DFT results

When InTa4GeN2 (P-6m2, No. 187) is calculated with PET-OMat-S (machine-learned potential), the V/N is 15 Å^3/atom.
When Ga2CuNaO4 (P-6m2, No. 187) is calculated with MACE-MPA-0 (machine-learned potential), the V/N is 12 Å^3/atom.
We ran HSE06 on Al3LaMg4 (P4/mmm, No. 123) and found that its V/N is 24 Å^3/atom.
When RuNb3 (Pm-3n, No. 223) is calculated with mBEEF, the V/N is 17 Å^3/atom.
When Zn2Cd2BeTe5 (R3m, No. 160) is calculated with r²SCAN, the V/N is 30 Å^3/atom.
We ran PET-OMAD-S (machine-learned potential) on ZnO (zinc oxide) and found that its V/N is 12 Å^3/atom. In the lab, it shows a volume of 11.90 Å³/atom (298 K, diffraction).
When In3Se2S2 (C2/m) (-3% biaxial strain in the (001) plane) is calculated with PET-OMat-S (machine-learned potential), the V/N is 24 Å^3/atom.
When AgScS2 (P-3m1, No. 164) is calculated with PET-OMAD-S (machine-learned potential), the V/N is 18 Å^3/atom.
We ran r²SCAN on ZrSb2 (zirconium diantimonide) (I4/mcm, No. 140) and found that its V/N is 24 Å^3/atom. In the lab, ZrSb2 (Pnnm) shows a volume of 24.13 Å³/atom (diffraction).
We ran PBEsol on Hg5S4Te (I-4m2, No. 119) and found that its V/N is 27 Å^3/atom.
We ran PBEsol on Ca4As2ClI (R-3m, No. 166) and found that its V/N is 28 Å^3/atom.
When Nb2B (R-3m, No. 166) is calculated with r2SCAN+rVV10+SOC, the V/N is 14 Å^3/atom.